Q: What does r2SCAN+rVV10 give for BaC4O4 (I4/mcm)?
A: The atomic volume is 13.7 A^3/atom.
Measurements on BaC4O4 (I4/mcm) find a volume of 13.94 Å³/atom (diffraction).

Q: What does r2SCAN+rVV10 give for TaNbO4Cl2 (P21/m) (no spin)?
A: The atomic volume is 18.1 A^3/atom.

Q: What does r²SCAN give for AcGaGeO5 (Pbam)?
A: The atomic volume is 12.6 A^3/atom.

Task: estimate the r2SCAN+D4 result for CdIBr (P3m1).
Answer: atomic volume 32.9 A^3/atom

Q: What does r²SCAN give for the Rh-Zn-Al compound Rh3ZnAl2 (P-3m1)?
A: The atomic volume is 13.2 A^3/atom.

Task: estimate the r2SCAN+D4 result for AcSbTe4 (P4mm).
Answer: atomic volume 33.1 A^3/atom

Task: estimate the r2SCAN+rVV10 result for NaLaGeSe4 (P21).
Answer: atomic volume 27.1 A^3/atom

Task: estimate the r²SCAN result for the magnesium cobalt germanide MgCo4Ge3 (R3).
Answer: atomic volume 12.4 A^3/atom

Q: What does r²SCAN give for the cesium rubidium bismuth fluoride Cs2RbBiF6 (P21/c)?
A: The atomic volume is 23.3 A^3/atom.
Experiment gives Cs2RbBiF6 (Fm-3m) a volume of 22.96 Å³/atom (diffraction).

Q: What does r2SCAN+rVV10 give for Ge2As (R-3m)?
A: The atomic volume is 23.0 A^3/atom.

Q: What does r²SCAN give for the Zr-Ni-Be compound ZrNi2Be3 (P6/mmm)?
A: The atomic volume is 11.2 A^3/atom.

Task: estimate the r2SCAN+rVV10 result for the rubidium sodium zinc oxide Rb7NaZn2O6 (P-1).
Answer: atomic volume 20.5 A^3/atom

Q: What does r2SCAN+U give for Li3CoF6 (Pna21)?
A: The atomic volume is 9.9 A^3/atom.

Q: What does r2SCAN+rVV10 give for the strontium tin arsenide SrSn2As2 (P63mc)?
A: The atomic volume is 28.5 A^3/atom.
Experiment gives SrSn2As2 (R3m) a volume of 27.27 Å³/atom (diffraction).

Task: estimate the r2SCAN+rVV10 result for Pb2(CN2)S (C2/m).
Answer: atomic volume 19.1 A^3/atom

Q: What does r²SCAN give for ScHfTcPt (F-43m)?
A: The atomic volume is 17.2 A^3/atom.

Q: What does r²SCAN give for CsPd4P3 (P4/mmm)?
A: The atomic volume is 20.5 A^3/atom.

Q: What does r²SCAN give for the lithium rhodium boride LiRh2B2 (I41/amd)?
A: The atomic volume is 10.9 A^3/atom.

Q: What does r²SCAN give for the La-Pd-Al compound LaPd2Al3 (P6/mmm)?
A: The atomic volume is 18.6 A^3/atom.
In the lab, it shows a volume of 18.51 Å³/atom (diffraction).

Q: What does r2SCAN+U give for CrO(OH) (Pmn21)?
A: The atomic volume is 7.8 A^3/atom.
When it is measured, the volume is 7.82 Å³/atom (diffraction).

Q: What does r²SCAN give for the Ru-Pt-In-Sn compound RuPtIn2Sn2 (R-3m)?
A: The atomic volume is 21.6 A^3/atom.

Task: estimate the r²SCAN result for SrSiTeO6 (P312).
Answer: atomic volume 12.8 A^3/atom

Q: What does r²SCAN give for the Pt-Au-Ga compound PtAuGa4 (P4/mmm)?
A: The atomic volume is 18.1 A^3/atom.

Task: estimate the r2SCAN+rVV10 result for the scandium tantalum nitride ScTaN2 (P63/mmc).
Answer: atomic volume 10.7 A^3/atom

Q: What does r²SCAN give for Mg4Sb2O9 (P-3c1)?
A: The atomic volume is 10.8 A^3/atom.

Task: estimate the r²SCAN result for the La-Au-In compound LaAu5In (I-4m2).
Answer: atomic volume 20.6 A^3/atom

Task: estimate the r²SCAN result for the Th-Co-Al compound ThCoAl (C2/m).
Answer: atomic volume 19.5 A^3/atom

Q: What does r²SCAN give for KSCl6 (R-3m)?
A: The atomic volume is 25.6 A^3/atom.

Task: estimate the r2SCAN+D4 result for As2Kr (P63/mmc).
Answer: atomic volume 31.7 A^3/atom

Task: estimate the r2SCAN+rVV10 result for TlCaBr2Cl (Amm2).
Answer: atomic volume 34.0 A^3/atom

Task: estimate the r2SCAN+rVV10 result for CsSb2ClF6 (Imm2).
Answer: atomic volume 19.2 A^3/atom

Task: estimate the r2SCAN+rVV10 result for the sodium hafnium selenide NaHfSe2 (R-3m).
Answer: atomic volume 21.8 A^3/atom